## Rb2KGaF6 (space group #146)
r2SCAN results
formation enthalpy: -3.04 eV/atom

## CsLaTe2Cl (space group P-3m1)
HSE06 results
calculated smallest direct band-gap energy E_g,dir: 1.59 eV

## InSb2Se3 (space group #164)
r2SCAN+rVV10 results
volume: 27.5 Å³ per atom

## BaRuH8 (space group I-4m2)
r2SCAN results
volume: 10.4 Å³ per atom

## U4Ru7Ge6 (space group Im-3m)
PBE results
formation enthalpy: -0.49 eV/atom

## MgAu2O4 (space group #88)
r2SCAN+rVV10 results
formation enthalpy: -0.77 eV/atom

## chalcopyrite LiInTe2
r2SCAN results
density ρ: 4.69 g/cc
energy above the convex hull of competing phases: -55 meV per atom
energy of cohesion: 2.91 eV/atom
experiment: density = 4.87 g/cm³ (tetragonal)

## (H3O)KBeF4 (space group #143)
HSE06 results
calculated smallest direct band-gap energy E_g,dir: 8.78 eV

## BeAl2O4 (space group #164)
PBE0 results
calculated bandgap: 9.17 eV
experiment: BeAl2O4 (Pnma): band gap = 9.0 eV (single crystal, 300 K, estimate from VUV reflection and luminescence excitation spectra)

## Hg3Se2F2 (space group I213)
r2SCAN+rVV10 results
formation enthalpy: -0.91 eV/atom

## HfTe2 (space group P63mc)
HSE06 results
calculated smallest direct band-gap energy E_g,dir: 1.07 eV

## LiFeF4 (space group #13)
r2SCAN+U results
volume: 10.7 Å³ per atom

## P4S14 (space group #2)
r2SCAN+D4 results
calculated bandgap: 2.02 eV

## Ba2HfZrO6 (space group P4/mmm)
r2SCAN results
magnetic moment: 0.00 Bohr magnetons per atom

## Li2MnCl4 (space group #227)
HSE06 results
HSE06 band gap reduction on ferromagnetic spin alignment: 0.18 eV
HSE06 band gap in the ferromagnetic state: 5.70 eV

## Th2CS2 (space group #164)
r2SCAN+rVV10 results
density ρ: 7.20 g/cc
energy above the convex hull of competing phases: 382 meV per atom
energy of cohesion: 6.66 eV/atom